[SevenNet-l3i5 (machine-learned potential)] η-TiNi3 [P6_3/mmc]: E_form = -0.50 eV atom⁻¹ [experiment: formation enthalpy -175 kJ/mol, or -0.454 eV/atom (solution calorimetry in liquid Al)]
[PBEsol] Ca2ScO3 [Immm], (001)-oriented surface, 14.8 Å film: surface energy σ = 0.90 J/m²
[r²SCAN] Sc6Al2O [Fm-3m], Se_O center, 1 in 4: electronic DOS in a window of about ±0.4 eV centered on the Fermi energy = 0.970 states/eV per atom
[r2SCAN+SOC] VRh2Pt [Ama2], Vac_Rh^{0} center (next to 2 Pt, 6 Rh and 4 V), 32-atom cell: electronic DOS in a window of about ±0.4 eV centered on the Fermi energy = 0.794 states/eV per atom
[PBEsol] RuB2 [Pmmn], In_Ru center, 1 in 8: electronic DOS in a window of about ±0.4 eV centered on the Fermi energy = 0.301 states/eV per atom
[r²SCAN] CrAlF6 [R-3], (11-20)-oriented surface, 7.4 Å film: surface energy σ = 1.09 J/m²
[r2SCAN+rVV10] In3GaAl2P6 [Cm], neutral P vacancy (site 6 of 6), 36-atom cell: total spin moment ms of the cell = 1 Bohr magnetons, largest local magnetic moment (spin contribution) = 0.077 Bohr magnetons
[HSE06] Pd7Cu5, (100) film, about 7 Å thick ({10-10} on the underlying hexagonal axes), with Ni for the outermost Cu: magnetic moment per atom = 0.17 μ_B/atom
[MS0] Nb2Ru, (001) film, about 10 Å thick: electronic DOS in a window of about ±0.2 eV centered on the Fermi energy = 1.482 states/eV per atom
[MACE-MPA-0 (machine-learned potential)] SrPdAl3 [I4mm]: modulus of rigidity (Hill average) = 30.74 GPa, Young's modulus (Voigt–Reuss–Hill average) = 79.27 GPa, c11 = 97.01 GPa, c12 = 31.90 GPa, c13 = 53.69 GPa, c33 = 95.49 GPa
[r²SCAN] MgPd6Zn5 [Cmmm], (010)-oriented surface, 12.3 Å film: mean nearest-neighbour distance = 2.622 angstrom, slab thickness between the outermost nuclei = 10.37 angstrom, minimum nearest-neighbour distance = 2.590 angstrom
[HSE12] ScNiSn [Pnma]: theoretical band gap = 0.00 eV
[SevenNet-0 (machine-learned potential)] IrCo5 [Cm]: mean atomic volume = 11.4 Å3/atom
[optPBE-vdW] Ni4Al [Imma], (001)-oriented surface, 17.8 Å film: electronic DOS in a window of about ±0.2 eV centered on the Fermi energy = 1.118 states/eV per atom, DOS spin polarization near EF = -27.06 %, largest local magnetic moment (spin contribution) = 0.277 Bohr magnetons
[r²SCAN] Ti3MoIr [Cmcm]: mean atomic volume = 15.5 Å3/atom
[PET-OMat-S (machine-learned potential)] RuCo5Cu2 [P-6m2]: modulus of rigidity (Hill average) = 78.47 GPa, Young's modulus (Voigt–Reuss–Hill average) = 206.5 GPa, c11 = 313.2 GPa, c12 = 157.5 GPa, c13 = 104.8 GPa, c33 = 322.4 GPa
[MACE-MPA-0 (machine-learned potential)] Ag2HgSiS4 [Pmn21]: mean atomic volume = 23.2 Å3/atom
[LDA] GaAl2N2As [P3m1], V_N^{0} center (site 1 of 4), 48-atom cell: electronic DOS in a window of about ±0.4 eV centered on the Fermi energy = 0.153 states/eV per atom
[PBEsol] AcMoGeO6 [P312], H_i^{0} center, 27-atom cell: electronic DOS in a window of about ±0.4 eV centered on the Fermi energy = 0.308 states/eV per atom, DOS spin polarization near EF = 51.38 %, total spin moment ms of the cell = 3.808 Bohr magnetons, largest local magnetic moment (spin contribution) = 1.140 Bohr magnetons
[PET-MAD-S 1.6 (machine-learned potential)] ScZr4Ru5 [P4/mmm]: min. optical phonon freq. at Γ (imag. as negative) = 44.00 cm^-1
[SCAN+rVV10] YAsS [Pnma]: theoretical band gap = 0.00 eV
[PBE0] ScGaAl2O6 [P-3m1]: theoretical widest DOS gap near the Fermi level EF = 5.944 eV, theoretical energy gap between occupied and unoccupied states = 5.944 eV
[PBEsol] C15 UAl2, Lu_U center, 1 in 8: lattice parameter a = 7.626 angstrom, mean dopant–neighbour distance over the 16 closest atoms = 3.214 angstrom, change in average atomic volume = 0.451 %
[PET-OMat-S (machine-learned potential)] MgNbPt2 [P4/mmm]: E_form = -0.73 eV atom⁻¹
[Stillinger-Weber (force field)] CdZn3SeTe3 [Cm]: mean atomic volume = 28.2 Å3/atom
[HSE06] Y2PdGa7 [C222]: electronic DOS in a window of about ±0.4 eV centered on the Fermi energy = 0.250 states/eV per atom
[LDA] HfSe2, Te_Se center in a sheet, 1 in 32: ionization energy = 5.78 eV
[HISS] Fe4Co3NiB4 [Amm2], Mo_Fe center (site 2 of 3), 1 in 12: electronic DOS in a window of about ±0.4 eV centered on the Fermi energy = 0.224 states/eV per atom, DOS spin polarization near EF = -10.80 %, total spin moment ms of the cell = 47.89 Bohr magnetons, largest local magnetic moment (spin contribution) = 3.190 Bohr magnetons
[HSE06] PdAgTl2Cl6 [Fm-3m], Pb_Tl center, 1 in 8: electronic DOS in a window of about ±0.4 eV centered on the Fermi energy = 0.238 states/eV per atom
[r²SCAN] Fe4Pt4Ni5 [P-1]: electronic DOS in a window of about ±0.4 eV centered on the Fermi energy = 0.622 states/eV per atom, DOS spin polarization near EF = -57.52 %, largest local magnetic moment (spin contribution) = 3.219 Bohr magnetons
[r²SCAN] AgSe3I [Pmna], Br_Se center (3-fold site), 1 in 24: total spin moment ms of the cell = 1 Bohr magnetons, largest local magnetic moment (spin contribution) = 0.375 Bohr magnetons
[r²SCAN] ZrAu2Ga [Fm-3m], Cd_Au center, 1 in 16: lattice parameter a = 6.636 angstrom, mean dopant–neighbour distance over the 8 closest atoms = 2.991 angstrom, change in average atomic volume = 0.747 %